DFT results

Task: estimate the r2SCAN+rVV10 result for Cu2InNiF8 [Cmmm] (remark: doubtful: the cells may be in different spin or electronic states, so their differences needn't come from the stated change).
Answer: net magnetic moment μ 0.25 μB/atom

Task: estimate the HSE result for BaFeSeO6 [P312] (on the lattice of BaFeTeO6).
Answer: net magnetic moment μ 0.22 μB/atom

Q: What does optB88-vdW give for LaNi2S4 [I41/a] (spins alternating (110) planes)?
A: The net magnetic moment μ is 0.00 μB/atom.

Q: What does MS0 give for Co3Al2 intermetallic [R-3m, no. 166] (uniaxial [0001] strain of +1.6%)?
A: The net magnetic moment μ is 0.60 μB/atom.

Q: What does r²SCAN give for the tantalum chromium sulfide TaCr3S8 [R-3m, no. 166] (spin-parallel state)?
A: The net magnetic moment μ is 0.60 μB/atom.

Q: What does r²SCAN give for FeCuAl intermetallic [P4/nmm, no. 129] (UUDD spin arrangement)?
A: The net magnetic moment μ is 0.00 μB/atom.

Task: estimate the DFT-LDA result for Fe3Al2Ga [P-3m1].
Answer: net magnetic moment μ 0.32 μB/atom

Task: estimate the OFR2 result for the calcium yttrium iron oxide CaYFe2O5 [P4/mmm, no. 123].
Answer: net magnetic moment μ 0.83 μB/atom

Task: estimate the DFT-LDA result for CoNi2In [I-4m2].
Answer: net magnetic moment μ 0.45 μB/atom

Task: estimate the DFT-LDA result for manganese molybdate [C2/c, no. 15] (remark: not the ground state).
Answer: net magnetic moment μ 0.83 μB/atom

Task: estimate the r2SCAN+rVV10 result for Co2Pt [Cmcm] (-1.2% uniaxial strain along [100]).
Answer: net magnetic moment μ 1.39 μB/atom

Q: What does r²SCAN give for PtMnO2 [R-3m] (on the lattice of PtCoO2)?
A: The net magnetic moment μ is 0.94 μB/atom.

Q: What does r²SCAN give for Mn4FePtPd4 [P4mm] (remark: not the ground state)?
A: The net magnetic moment μ is 2.13 μB/atom.

Task: estimate the GGA-PBEsol result for CoCd intermetallic [P6/mmm, no. 191] (spin-parallel state).
Answer: net magnetic moment μ 0.64 μB/atom

Task: estimate the HSE result for NiGeO3 [R-3] (R-3 order with 25% unlike pairs).
Answer: net magnetic moment μ 0.40 μB/atom

Q: What does BEEF-vdW give for Ba3NiNb2O9 [P-3m1]?
A: The net magnetic moment μ is 0.13 μB/atom.
Measurements on it find a saturation moment per atom of 0.1467 μB (polycrystal, in a saturating field, 1.4 K, high-field DC magnetization).

Task: estimate the r²SCAN result for Y3VCo8 intermetallic [R3m, no. 160].
Answer: net magnetic moment μ 1.02 μB/atom

Q: What does MVS give for C4H8CuN2O4 [P21/c, no. 14] (pressurized to 2 GPa)?
A: The net magnetic moment μ is 0.05 μB/atom.

Q: What does r²SCAN give for the silver chromium niobium sulfide Ag2Cr3NbS8 [R-3m, no. 166] (spin-parallel state)?
A: The net magnetic moment μ is 0.64 μB/atom.

Q: What does BEEF-vdW give for Ti2CrIr2NiAl2 [P-4m2] (on the lattice of Ti2CrIr2NiGa2)?
A: The net magnetic moment μ is 0.14 μB/atom.

Q: What does PBEsol+SOC give for the barium cobalt copper nitride Ba2CoCuN2 [Pmmm, no. 47]?
A: The net magnetic moment μ is 0.00 μB/atom.

Q: What does HSE give for cobalt [P4132, no. 213] (under biaxial strain of -3.6% in the (001) plane, other dimensions fixed)?
A: The net magnetic moment μ is 1.87 μB/atom.
Measurements on unstrained Co (P63/mmc) find a saturation moment per atom of 1.73 μB (bulk value).

Q: What does r2SCAN+rVV10 give for the vanadium molybdenum selenide V2MoSe6 [P-6m2, no. 187] (ε = +2% along [11-20], all other strain components zero)?
A: The net magnetic moment μ is 0.22 μB/atom.

Task: estimate the r2SCAN+SOC result for ordered VPtSe2.5Te1.5 [P3m1, no. 156].
Answer: net magnetic moment μ 0.22 μB/atom

Task: estimate the GGA-PBEsol result for the manganese mercury selenide MnHg3Se4 [P-43m, no. 215] ((111) in-plane biaxial strain of +1%).
Answer: net magnetic moment μ 0.62 μB/atom

Q: What does GGA-PBEsol give for the copper iron selenide CuFe2Se4 [C2/m, no. 12]?
A: The net magnetic moment μ is 0.22 μB/atom.

Task: estimate the GGA-PBEsol result for the scandium zirconium manganese antimonide Sc3Zr3MnSb2 [P-62m, no. 189].
Answer: net magnetic moment μ 0.11 μB/atom

Task: estimate the GGA-PBEsol result for the neptunium manganese silicide NpMn2Si2 [P4/mmm, no. 123].
Answer: net magnetic moment μ 0.73 μB/atom

Task: estimate the r²SCAN result for the calcium copper oxide CaCu3O4 [Cmmm, no. 65] (ε = -1.5% along [010], all other strain components zero).
Answer: net magnetic moment μ 0.12 μB/atom

Task: estimate the GGA-PBEsol result for Co2PdFe9 intermetallic [P4/mmm, no. 123].
Answer: net magnetic moment μ 2.27 μB/atom

Q: What does HSE give for the sodium manganese iodide Na2MnI6 [Fm-3m, no. 225]?
A: The net magnetic moment μ is 0.34 μB/atom.

Q: What does GGA-PBEsol give for the barium chromium oxide BaCr2O5 [Pmmn, no. 59] (uniaxial [001] strain of +1.5%)?
A: The net magnetic moment μ is 0.00 μB/atom.